Computed values

Formula, Symmetry, Case, Theory, Remark, Result, measured
rhombohedral YOF, R-3m, -, G0W0@r2SCAN, -, theoretical G₀W₀ quasiparticle band gap 7.64 eV, band gap 7.2 eV (powder)
SrAlSiH (01-12), P3m1, -, r2SCAN+rVV10, may be polar, surface energy σ 1.10 J/m2, -
TlLaO2, R-3m, -, r²SCAN, -, net spin moment 0.00 μB/atom, -
Ti2AlN (10-12), P6_3/mmc, -, r2SCAN+rVV10, -, electron work function 3.70 eV, -
Ag2CrO5, C2/m, -, r²SCAN, -, net spin moment 0.00 μB/atom, -
Li2PdH, P3m1, face: (0 0 1), "r2SCAN, with faces that a learned potential relaxed and DFT didn't", -, formation energy of a 5 nm nanoparticle from MLIP-relaxed slabs (no DFT relaxation) -0.266 eV atom⁻¹, -
ScAlO3, P6_3/mmc, -, r2SCAN+rVV10, -, formation energy per atom -3.62 eV atom⁻¹, -
2H-SnS2, P-3m1, -, r2SCAN+rVV10, -, D_calc 4.39 g/cm3; energy above the convex hull of competing phases -86 meV atom⁻¹; atomisation energy per atom 3.73 eV atom⁻¹, "density 4.5 g/cm³ (288 to 298 K), cohesive energy 3.49 eV per atom (heats of formation)"
CaHfZrPd2, I4mm, -, r²SCAN, -, D_calc 8.37 g/cm3; energy above the convex hull of competing phases -5 meV atom⁻¹; atomisation energy per atom 5.07 eV atom⁻¹; DOS(EF) 0.53 per eV per atom, -
CoAuO2, P6_3/mmc, -, r²SCAN, -, volume 10.9 A^3/atom, -
"WS2 with 5% MoS2, doped with 10^20.6 cm⁻³ Nb, grown at 900 °C with anion share 0.7", -, -, VASP (PBEsol with hybrid band edges), -, log10 of the free hole concentration p in cm⁻³ 20.60; chemical potential excess over saturation 0.219 eV, -
ZnSbAsO6, P312, -, NEVPT2, -, Ni²⁺ ³A_2 → ³T_2 transition energy 0.69 eV; Ni²⁺ ³A_2 → ³T_1(F) transition energy 1.18 eV; Ni²⁺ ³A_2 → ³T_1(P) transition energy 2.92 eV, -
Li2Er8H8S9, R-3m, -, HSE, 4f levels left out, theoretical minimum direct energy gap 2.50 eV, -
Pm2SnI2, R-3m, -, r2SCAN+rVV10, 4f moments left out, net spin moment 0.00 μB/atom, -
NbVF6, P-1, -, r²SCAN, -, maximum local moment m_max 2.11 μB; magnetic polarization J 0.40 T; energy by which FM order is favored over the best competing order 5 meV per magnetic atom, -
LaBi2O4Br, P4/mmm, -, HSE, -, theoretical energy gap 2.04 eV, -
GaAl, P3m1, -, r²SCAN, -, theoretical energy gap 0.00 eV, -
BaLuInO4, Pnma, -, HSE, -, theoretical minimum direct energy gap 4.60 eV, -
TlCaF3, R3c, -, r²SCAN, -, net spin moment 0.00 μB/atom, -
CoFe2AsTe5, P-1, -, r2SCAN+rVV10, -, formation energy per atom -0.11 eV atom⁻¹, -
"Si: silicon with 1 B added and 3 Si removed, structure 7c3955", -, -, our DFT code (PBEsol), -, ΔE vs. initial structure -1.64 eV, -
Ge6XeO12, I-43m, -, r²SCAN, -, formation energy per atom -1.64 eV atom⁻¹, -
AgAuO2, C2/m, -, r2SCAN+rVV10, -, D_calc 10.01 g/cm3; energy above the convex hull of competing phases 45 meV atom⁻¹; atomisation energy per atom 3.37 eV atom⁻¹, -
ZrWRu2P2, P2_1/m, -, GGA-PBEsol, -, volume 14.1 A^3/atom, -